Computed values

CsMnBi in P4/nmm, tetragonal, on the lattice of RbMnBi by r2SCAN -> calculated energy gap 0.9 eV
ordered Ta₀.₂₅Nb₀.₇₅O₂ in Pmmm, orthorhombic, +0.5% biaxial strain in the (001) plane by r2SCAN -> unit-cell edge length a 2.913 Å, b lattice parameter 7.016 Å, length of lattice vector c 6.977 Å, crystal density 6.845 g/cm³, mean NN distance 2.015 Å, shortest Ta–X distance (X in the first shell) 1.989 Å
AuSbV₂O₇ in C2, monoclinic by HSE06 -> calculated energy gap 2.8 eV
monoclinic Li₂ZrO₃ in C2/c, monoclinic, -1.5% biaxial strain in the (001) plane by PBE -> me* 0.76 m_e
Sn3Si5 in Cmm2 by HSE06 -> calculated energy gap 0.3 eV
TiGa3O6 in R3, on the lattice of TiIn3O6 by vdW-DF-cx -> N(E) within ~0.2 eV of EF 0.204 states/eV per atom
Si₅C₇ in Amm2, orthorhombic, at 0.5 GPa by rev-vdW-DF2 -> mean atomic volume 13 Å³/atom
4H-ZnSe, +2.4% biaxial strain in the (0001) plane by PBEsol (remark: without LO-TO splitting) -> top zone-centre optical mode 230 cm⁻¹ [expt.: unstrained ZnSe (zinc blende, F-43m): highest zone-centre phonon = 205 cm⁻¹ (powder, 300 K, Raman scattering)]
Hf4FeSb2 in I4/mcm by PBE -> formation energy -0.5 eV per atom
ordered In₀.₅Ga₁.₅O₃ in Cm, monoclinic, +4.5% biaxial strain in the (001) plane by SevenNet-0 (machine-learned potential) -> mean atomic volume 13 Å³/atom
HfWO5 in Pmn21 by PBE -> me* 0.62 m_e
InGaS2 in R3m by PBE -> hole conductivity effective mass (directional harmonic mean) 0.297 m_e